Calculated properties

Within rev-vdW-DF2, YAB (YAl3(BO3)4) in R32 is found to have a bulk modulus B0 of 193 GPa.
Within r2SCAN0, CdCsSe3Tb in Cmcm, orthorhombic is found to have a ΔEf of -1.71 eV per atom.
SSeZr in P3m1, trigonal was studied in r2SCAN meta-GGA, where its ΔEf equals -1.69 eV per atom.
HgCdSBr in Cmmm was studied in r2SCAN+D4, where its ΔEf equals -0.35 eV per atom.
Within HSEsol, alpha-beryllium hydride is found to have a volume per atom of 7.4 A^3/atom. In the lab, BeH2 (Ibam) shows a volume of 8.09 Å³/atom (diffraction).
Within optB86b-vdW, rock-salt lithium hydride is found to have a C33 of 81.7 GPa, a C44 of 49.4 GPa and a C66 of 49.4 GPa. When it is measured, the C44 is 45.01 GPa (single crystal, 298 K, natural Li isotopes, adiabatic).
KTP-type rubidium titanyl arsenate was studied in HSE06 hybrid DFT, where its high-frequency dielectric constant equals 3.26.
Ba3Bi2O9Te in P-3c1, trigonal was studied in r2SCANh, where its calculated smallest direct gap equals 3.32 eV.
Cr5Ge3 in I4/mcm, tetragonal was studied in HSE06+D3, where its ΔEf equals -0.09 eV per atom.
pyrite-type silicon diphosphide (single point on the r2SCAN geometry) was studied in HISS, where its calculated bandgap equals 0.00 eV. When SiP2 (phase not stated) is measured, the band gap is 2.0 eV.
Within r2SCAN meta-GGA, B2 LuPd is found to have an a-axis lattice constant of 3.423 Å. As measured, it has a = 3.422 Å (diffraction).
Within revPBE+D3, trigonal tellurium in P3121, trigonal is found to have an a-axis lattice constant of 4.237 Å and a unit-cell parameter c of 5.972 Å. Experimentally, it has a = 4.457, c = 5.929 Å (trigonal, 300 K).
Within revPBE+D3, hambergite (BBe2HO4) is found to have a static k value of 4.9.
Within AM05, BiSeI (bismuth selenoiodide) in Pnma, orthorhombic (remark: it relaxed far from the starting structure) is found to have an a-axis lattice constant of 8.595 Å, a b-axis length of 4.178 Å and a unit-cell parameter c of 12.127 Å. In the lab, BiSeI (Pnma) shows a = 8.707, b = 4.22, c = 10.584 Å (on the paper's own axes).
Within revPBE+D3, chalcopyrite zinc silicon phosphide is found to have an isotropic shear modulus of 55.5 GPa, an aggregate Young's modulus of 140 GPa, an isotropic Poisson's ratio of 0.260, a C11 of 147 GPa, a C12 of 68.9 GPa and a C13 of 74.0 GPa.
Within HSE06 hybrid DFT, Heusler Ni2MnSn in Fm-3m is found to have a spin moment per Ni atom of 0.29 μ_B and a spin moment per Mn atom of 4.16 μ_B.